Computed values

Within r²SCAN, a neutral vacancy on the Ge sublattice (site 1 of 7) in ordered Ge0.875Sn0.125 in Pmn2_1, No. 31 (32-atom supercell) is found to have a mean outward relaxation of the nearest neighbours around the defect of -0.474 angstrom and a largest displacement of a host atom of 1.773 angstrom.
The (100) surface of Fe4Co in C2/m (6.9 Å film) was studied in r²SCAN (remark: doubtful), where its electron work function equals 4.5 eV.
Within MACE-MPA-0 (machine-learned potential), TiGe3O8 in Immm, No. 71 (remark: doubtful: the cell and its end members may not have kept one structure) is found to have a mixing energy relative to GeO2 and TiO2 in the P42/mnm structure of 15.43 meV per atom.
Within GGA-PBEsol, VNbO4 in Imm2, No. 44 is found to have a unit-cell edge length a of 3.944 angstrom, a unit cell dimension b of 6.146 angstrom and a c of 8.688 angstrom.
the zirconium diarsenide(001) surface in Pnma, No. 62 (13.5 Å thick film) was studied in GGA-PBEsol, where its surface energy per unit area equals 1.5 J/m^2.
the CdZn2Se3(010) surface in Imm2, No. 44 (18.7 Å thick film) was studied in GGA-PBE, where its nearest-neighbor distance averaged over all atoms equals 2.495 angstrom, its film thickness measured between the outermost atomic centers equals 17.22 angstrom and its min. internuclear distance equals 2.427 angstrom.
the SOD-magnesium oxide(001) surface (3.8 Å thick film) was studied in rigid-ion Morse (force field), where its surface energy per unit area equals 1.6 J/m^2. Experimentally, MgO (rock-salt, Fm-3m) has a surface energy of 1.2 J/m² ((001) face).
Within SevenNet-0 (machine-learned potential), ordered Sn0.5Ge0.5 in Fmmm, No. 69 is found to have a formation energy of 0.1 eV atom⁻¹.
Within MACE-MPA-0 (machine-learned potential), P substituting for S in rock-salt SrS in Fm-3m (1 in 27) is found to have a substitution energy E_sub of 2.3 eV.
A two-dimensional crystal of ordered Sn0.5Ge0.5Bi2Te4 in C2/m, No. 12 (1-layer) was studied in HSE, where its ionization potential equals 5.4 eV.
the InGaAlN3(001) surface in P2_1, No. 4 (9.8 Å thick film) was studied in PBE0@PBE, where its computed minimum direct energy gap equals 3.490 eV.
A neutral vacancy on the P sublattice in potassium phosphide in P6_3/mmc, No. 194 (24-atom supercell) was studied in SCAN, where its largest on-site spin moment equals 0.017 μ_B.
Hf at the Ti position in Ti2AuCuSi4 in P-4m2, No. 115 (1 out of 8) was studied in GGA-PBE (remark: doubtful: it includes the strain energy of another functional's geometry), where its substitution energy E_sub equals -0.1 eV.
the CoCu(100) surface in C2/m, No. 12 (4.1 Å thick film) was studied in GGA-PBE, where its nearest-neighbor distance averaged over all atoms equals 2.429 angstrom, its film thickness measured between the outermost atomic centers equals 2.176 angstrom and its min. internuclear distance equals 2.334 angstrom.
Within DFT-LDA, the TiNbO4(100) surface in Cmmm, No. 65 (6.6 Å thick film) (remark: doubtful: it includes the strain energy of another functional's geometry) is found to have a surface energy per unit area of 0.9 J/m^2.
ordered Cd0.25Zn0.75O in Pm, No. 6 was studied in HSE06+D3(BJ), where its computed Eg equals 1.8 eV. As measured, Cd0.25Zn0.75O (alloy, P63mc) has a band gap of 2.46 eV (film, near-band-edge luminescence).